Compound	Symmetry	measured	Theory	Remark	Result
C15 YRh2	-	a = 7.459 Å (C15 Cu2Mg type)	r2SCAN+D4	-	cell length a 7.475 Å
bct indium	-	a = 3.251, c = 4.947 Å (body-centred tetragonal)	B3LYP	-	cell length a 3.347 Å; cell length c 5.249 Å
β-CdP2	P43212	a = 5.29, c = 19.74 Å (tetragonal, ZnP2 type)	r2SCAN+rVV10	-	cell length a 5.290 Å; cell length c 19.788 Å
cubic ScRh3	Pm-3m, no. 221	a = 3.903 Å (polycrystal)	r2SCAN+D4	-	cell length a 3.883 Å
B1 hafnium carbide	-	a = 4.64 Å	vdW-DF2	-	cell length a 4.732 Å
diaspore (aluminum oxyhydroxide)	-	a = 9.425, b = 2.845, c = 4.401 Å (diffraction, on the paper's own axes)	revPBE+D3	-	cell length a 9.450 Å; lattice constant b 2.851 Å; cell length c 4.379 Å
defect chalcopyrite zinc indium telluride	-	a = 6.122, c = 12.24 Å (defect chalcopyrite, 298 K)	optB86b-vdW	-	cell length a 6.174 Å; cell length c 12.363 Å
zinc-blende gallium nitride	-	a = 4.5 Å (cubic)	r2SCAN0	-	cell length a 4.471 Å
ErAG (erbium aluminum garnet)	-	a = 11.993 Å (293 K, diffraction)	BEEF-vdW	-	cell length a 12.078 Å
A15 trichromium silicide	-	a = 4.555 Å (A15)	LAK	-	cell length a 4.670 Å
cubic Cd4As2I3	Pa-3, no. 205	a = 12.993 Å (diffraction)	LDA	-	cell length a 12.778 Å
Pt2Al3	P-3m1	a = 4.207, c = 5.173 Å (Ni2Al3 type, powder XRD with LaB6 standard)	SCAN	-	cell length a 4.188 Å; cell length c 5.148 Å
monoclinic NaB3O5 (sodium triborate)	P2_1/c, no. 14	-	r2SCAN+D3	-	cell length a 8.809 Å; lattice constant b 11.082 Å; cell length c 12.035 Å; beta 89.89 deg
rutile ruthenium dioxide	-	a = 4.51, c = 3.11 Å (tetragonal)	MS2	-	cell length a 4.475 Å; cell length c 3.115 Å
rhombohedral Tl3AsSe3 (thallium arsenic selenide)	R3m, no. 160	a = 9.8, c = 7.08 Å	HSEsol	-	cell length a 9.882 Å; cell length c 7.045 Å
orthorhombic HoCoO3 (holmium cobaltite)	Pnma, no. 62	a = 5.416, b = 7.375, c = 5.144 Å (diffraction, on the paper's own axes)	PBE+D3	-	cell length a 5.466 Å; lattice constant b 7.330 Å; cell length c 5.085 Å
chalcopyrite copper gallium sulfide	I-42d, no. 122	a = 5.36 Å (298 K)	PBEsol	-	cell length a 5.280 Å; cell length c 10.483 Å
zinc-blende silicon carbide	-	a = 4.35 Å (fcc)	OFR2	-	cell length a 4.370 Å
C14 ScMn2	P6_3/mmc, no. 194	a = 5.032, c = 8.253 Å (powder)	LDA	-	cell length a 4.774 Å; cell length c 7.853 Å
triclinic NaYbP2S6	P-1, no. 2	-	rev-vdW-DF2	-	cell length a 6.865 Å; lattice constant b 7.107 Å; cell length c 9.086 Å; angle between the b and c axes 87.61 deg; beta 87.26 deg; lattice angle γ 88.89 deg
Dy2S3	Pnma	a = 10.609, b = 3.864, c = 10.429 Å (diffraction, on the paper's own axes)	PBE0	-	cell length a 7.288 Å; lattice constant b 3.873 Å; cell length c 15.131 Å
full-Heusler Co2FeGe	-	a = 5.738 Å	LAK	-	cell length a 5.792 Å
monoclinic CaV2O6 (calcium metavanadate)	C2/m, no. 12	a = 10.049, b = 3.671, c = 7.033 Å (powder XRD, on the paper's own axes)	revPBE	it relaxed far from the starting structure	cell length a 11.018 Å; lattice constant b 3.678 Å; cell length c 7.290 Å; beta 99.98 deg
Na3As-type sodium antimonide	-	a = 5.355, c = 9.496 Å (Na3As type)	OFR2	-	cell length a 5.271 Å; cell length c 9.386 Å
monoclinic Pb7O4(BO3)Br3	C2/c, no. 15	-	optB88-vdW	-	cell length a 16.394 Å; lattice constant b 9.017 Å; cell length c 21.491 Å; beta 97.18 deg
RhSb3	Im-3	a = 9.232 Å (skutterudite, 298 K)	PBE0	-	cell length a 9.247 Å
orthorhombic YbCl2 (ytterbium(II) chloride)	Pbca, no. 61	a = 6.7, b = 13.18, c = 6.96 Å (diffraction, on the paper's own axes)	B3LYP	-	cell length a 6.858 Å; lattice constant b 13.518 Å; cell length c 7.046 Å
PrB6	Pm-3m	a = 4.12 Å (D2_1 (CaB6 type))	r2SCANh	-	cell length a 4.137 Å
cubic Yb2CdS4	Fd-3m, no. 227	a = 11.068 Å (spinel)	HSEsol	-	cell length a 11.011 Å
monoclinic Li(H2SeO3)(HSeO3) (lithium trihydrogen selenite)	Pc, no. 7	-	r2SCAN+D3	-	cell length a 5.400 Å; lattice constant b 7.831 Å; cell length c 7.069 Å; beta 122.57 deg
monoclinic Pb7Bi4Se13	C2/m, no. 12	a = 13.991, b = 4.262, c = 23.432 Å (300 K, on the paper's own axes)	vdW-DF2	-	cell length a 14.782 Å; lattice constant b 4.422 Å; cell length c 24.709 Å; beta 96.95 deg
rhombohedral PdCrO2	R-3m, no. 166	a = 2.923, c = 18.093 Å (delafossite, 300 K, hexagonal setting, synchrotron X-ray powder diffraction)	vdW-DF-cx	-	cell length a 2.869 Å; cell length c 18.302 Å